DFT results

When unstrained SiBr4 (P21/c) is measured, the volume is 33.91 Å³/atom (147 K, diffraction). According to rev-vdW-DF2, monoclinic SiBr4 (silicon tetrabromide) (P2_1/c, No. 14) (under biaxial strain of +1.5% in the (100) plane) has a cell volume per atom of 33.4 Å^3/atom.
At the GFN1-xTB (tight binding) level, Ga3AlN4 (Pm) (-1% biaxial strain in the (001) plane) shows a cell volume per atom of 12.6 Å^3/atom.
According to DFT-PBEsol, MnFeGe (P63/mmc) (+1% biaxial strain in the (0001) plane) has a cell volume per atom of 11.9 Å^3/atom.
At the SevenNet-0 (machine-learned potential) level, Mg2Cd3O5 (R3m) shows a cell volume per atom of 15.1 Å^3/atom.
In the lab, TiN (Fm-3m) shows a volume of 9.51 Å³/atom (diffraction). At the DFT-PBEsol level, rock-salt TiN (Fm-3m) shows a cell volume per atom of 9.3 Å^3/atom.
According to MACE-MPA-0 (machine-learned potential), monoclinic Hf4CoCu (C2/m, No. 12) (uniaxial [010] strain of +1.5%) has a cell volume per atom of 18.4 Å^3/atom.
According to DFT-PBEsol, cubic BaSrZrNbO6 (F-43m, No. 216) (under biaxial strain of +0.8% in the (110) plane) has a cell volume per atom of 13.9 Å^3/atom.
According to MACE-MPA-0 (machine-learned potential), tetragonal PbTi2ZrO6 (P4/mmm, No. 123) has a cell volume per atom of 12.0 Å^3/atom.
According to DFT-r2SCAN, trigonal ordered Ta0.75Nb0.25P (P3m1, No. 156) has a cell volume per atom of 19.7 Å^3/atom.
According to DFT-PBE, cubic KBiTi2O6 (Fm-3m, No. 225) has a cell volume per atom of 12.1 Å^3/atom.
Experimentally, Ge (Fd-3m) has a volume of 22.64 Å³/atom (298 K, diffraction). At the Tersoff (force field) level, germanium-IV shows a cell volume per atom of 21.0 Å^3/atom.
At the DFT-r2SCAN level, SnGeTe2 (R-3m) (+1.6% biaxial strain in the (0001) plane) shows a cell volume per atom of 29.9 Å^3/atom.
In the lab, unstrained TiGa3 (I4/mmm) shows a volume of 15.67 Å³/atom (diffraction). According to DFT-r2SCAN, D022-TiGa3 (uniaxial [110] strain of -3%) has a cell volume per atom of 15.1 Å^3/atom.
According to DFT-PBE, ZrSiC2 (R3m) (+3% biaxial strain in the (0001) plane) has a cell volume per atom of 14.1 Å^3/atom.
At the DFT-PBEsol level, NaCl-type cesium bromide shows a cell volume per atom of 46.7 Å^3/atom.
Experiment gives unstrained NaMgSb (P4/nmm) a volume of 27.57 Å³/atom (diffraction). At the PBE+D4 level, tetragonal NaMgSb (P4/nmm, No. 129) (under biaxial strain of -3.6% in the (001) plane) shows a cell volume per atom of 25.9 Å^3/atom.
According to rev-vdW-DF2, trigonal ordered HfS0.25Se1.75 (P3m1, No. 156) (under biaxial strain of +1% in the (0001) plane) has a cell volume per atom of 25.2 Å^3/atom.
At the DFT-PBEsol level, NiZnSb (F-43m) (+0.5% uniaxial strain along [111]) shows a cell volume per atom of 16.7 Å^3/atom.
At the DFT-PBEsol level, monoclinic Sn2GeC (Pm, No. 6) shows a cell volume per atom of 20.6 Å^3/atom.
According to DFT-PBEsol, YAu2 (I4/mmm) has a cell volume per atom of 20.2 Å^3/atom.
At the DFT-PBE level, O3-lithium nickel oxide (under biaxial strain of -1.5% in the (0001) plane) shows a cell volume per atom of 8.4 Å^3/atom.
At the DFT-PBEsol level, epsilon-tricopper antimonide shows a cell volume per atom of 14.4 Å^3/atom.
According to DFT-PBE, HfNbC2 (R-3m) has a cell volume per atom of 11.9 Å^3/atom.
In experiments on GeO2 (P42/mnm), the volume is 9.20 Å³/atom (diffraction). At the PET-MAD-S 1.6 (machine-learned potential) level, rutile germanium dioxide shows a cell volume per atom of 9.3 Å^3/atom.